Calculated properties

K2CaMg2Te4 [C2/m] / r2SCAN meta-GGA / low-frequency dielectric constant 9.6
TaLaO4 [I41/a, no. 88], at 1.5 GPa / DFT (PBEsol) / low-frequency dielectric constant 18.1; vs lab value: TaLaO4 (monoclinic P21/c) at ambient pressure: static permittivity = 21.2 (ceramic, 300 K, infrared reflectivity fit)
Ca2CO4 [Pnma, no. 62] / DFT (PBEsol) / low-frequency dielectric constant 9.6
Cu2ZnI4 [I-42m] / r2SCAN+D3(BJ)-ATM / low-frequency dielectric constant 6.6
Cd3PFI2 [Pm, no. 6] / r2SCAN meta-GGA (remark: doubtful: this method may have relaxed the cell to another structure than the given one) / low-frequency dielectric constant 10.7
ordered NaGaSe0.5Te1.5 [C2, no. 5] / r2SCAN meta-GGA / low-frequency dielectric constant 9.3
SnCuLa3Se7 [P63, no. 173], +2.4% biaxial strain in the (0001) plane / DFT (PBEsol) / low-frequency dielectric constant 18.5
CaSn2Se3 [Immm], +1.5% shear strain between [001] and [010] / DFT (PBEsol) (remark: doubtful) / low-frequency dielectric constant 95.4